Calculated properties

| crystal | space group | system | method | remark | result |
|---|---|---|---|---|---|
| A15 Mo3Sn | Pm-3n | (210) surface | r2SCAN | - | work function Φ 4.35 eV |
| CaNiGa2 | Cmcm | - | r2SCAN | - | density 5.50 g/cm3; signed distance to the hull of all other phases (positive above) 5 meV per atom; E_coh 3.63 eV/atom; DOS at the Fermi level 0.45 per eV per atom |
| Li2Pb2S3 | C2/m | (111) surface | r²SCAN+rVV10 | - | surface energy σ 0.38 J/m^2 |
| Cs16Ag7Nd8SnBr48 | Fm-3m | - | PBEsol | - | density 4.57 g/cm3; signed distance to the hull of all other phases (positive above) 62 meV per atom; DOS at the Fermi level 0.18 per eV per atom |
| orthorhombic Sr2Ge | Pnma | (001) surface | r2SCAN | - | surface energy σ 0.57 J/m^2 |
| CaPt₂Zn₄ intermetallic | P4₂/mnm | neutral V_{Zn} | r2SCAN | - | total magnetic moment change ΔM upon vacancy formation 0.00 Bohr magnetons |
| Zr4Ni3Ir | Pmm2 | - | r2SCAN | - | magnetic moment 0.00 μ_B/atom |
| barium hafnium oxide (Ba₂HfO₄) | I4/mmm | - | an estimate of Ce³⁺'s light (PBEsol ΔSCF and a learned potential's force constants, scaled to measurement) | - | estimated Ce³⁺ 5d→4f emission energy 3.32 eV |
| Hf1 Na2 O7 Si2 | P-1 | - | HSE06 | - | calculated electronic band gap 6.63 eV |
| PrRh₂Zn₄ intermetallic | P4₂/mnm | - | r2SCAN | - | density 8.58 g/cm3; signed distance to the hull of all other phases (positive above) 4 meV per atom; DOS at the Fermi level 0.39 per eV per atom |
| Mg2GaPN4 | Pmn21 | neutral N vacancy | r²SCANh | - | total magnetic moment change ΔM upon vacancy formation 1 Bohr magnetons |
| half-Heusler LaPtBi(1 1 0) | - | - | r²SCAN+rVV10 | - | surface energy σ 1.10 J/m^2 |
| LiMg₂ intermetallic | I4/mmm | - | r2SCAN | −1.94 eV and −2.05 eV on other faces | r²SCAN adsorption energy of OH -1.69 eV |
| hafnium zirconium nitride (Hf₅ZrN₃) | C2/m | - | r2SCAN | - | volume per atom 15.5 Å3/atom |
| ordered Mg₀.₂₅Zn₀.₇₅S | I-42m | - | G₀W₀@r²SCAN (with r²SCAN's spin-orbit coupling added) | - | calculated direct bandgap Eg,dir (G0W0 with SOC) 4.08 eV; calculated G0W0+SOC direct–fundamental gap difference 0.00 eV |
| yttrium carbide (Y₄C₅) | P2/m | (1 0 1) facet | r2SCAN | - | work function Φ 3.54 eV |
| In1 Se1 Te2 | P2₁/m | - | r²SCAN+rVV10 | - | volume per atom 29.9 Å3/atom |
| MnSn2I6 | C2/m | - | r²SCAN+U+rVV10 | - | calculated electronic band gap 2.53 eV |
| Hf₃MnFe₈ intermetallic | R3m | (11-20) facet | r2SCAN | - | surface energy σ 2.55 J/m^2 |
| ordered Mg₀.₅Zn₀.₅S | P-4m2 | - | DD-RSH-CAM with spin-orbit coupling | - | calculated electronic band gap 4.68 eV |
| Cs1 F5 Te1 | Pnma | - | r2SCAN | - | volume per atom 20.0 Å3/atom |
| CaPdHg₅ intermetallic | P4/mmm | (1 1 2) facet | r2SCAN | on (112), S next to Ca, H to Ca and Hg | activation barrier Ea for dissociative adsorption of H₂S(g) calculated with the r2SCAN functional 0.02 eV; energy barrier for H₂S dissociation from the molecularly adsorbed state (r²SCAN) 0.53 eV; r2SCAN transition-state energy for H₂S dissociation 0.02 eV; r2SCAN energy of H₂S fragments coadsorbed on neighboring sites -0.63 eV |
| scandium zirconium oxide (ScZr₃O) | Pm-3m | Hᵢ | r2SCAN | - | binding energy (BE) of one additional H atom 0.69 eV; relaxation volume of one H interstitial 0.7 Å3; Δμ_tot of the cell upon incorporation of a single H atom 0.00 Bohr magnetons |
| strontium aluminum antimonide (Sr₃AlSb₃) | Cmce | - | G₀W₀@r²SCAN (with r²SCAN's spin-orbit coupling added) | - | calculated direct bandgap Eg,dir (G0W0 with SOC) 1.18 eV; calculated G0W0+SOC direct–fundamental gap difference 0.00 eV |